Simulation summary

SrAuGe2 [Cmcm]; r2SCAN meta-GGA; volume per atom: 23.0 Å^3/atom
Ba2Cu3F10 [#12]; r2SCAN meta-GGA; volume per atom: 13.6 Å^3/atom
C24H12I4N2 [P-1]; r2SCAN+rVV10; volume per atom: 13.9 Å^3/atom; vs experiment: volume = 14.60 Å³/atom (293 K, diffraction)
AgNdSSe2Sr [#63]; r2SCAN+rVV10; volume per atom: 25.3 Å^3/atom
AsMoNi [#62]; r2SCAN meta-GGA; volume per atom: 13.5 Å^3/atom
Ni4Sb9Sn3 [#8]; r2SCAN meta-GGA; volume per atom: 23.9 Å^3/atom
F12KMg3Rb4 [#229]; r2SCAN meta-GGA; volume per atom: 15.5 Å^3/atom
ordered ScMg0.75Zn0.25 [#123]; r2SCAN meta-GGA; volume per atom: 22.0 Å^3/atom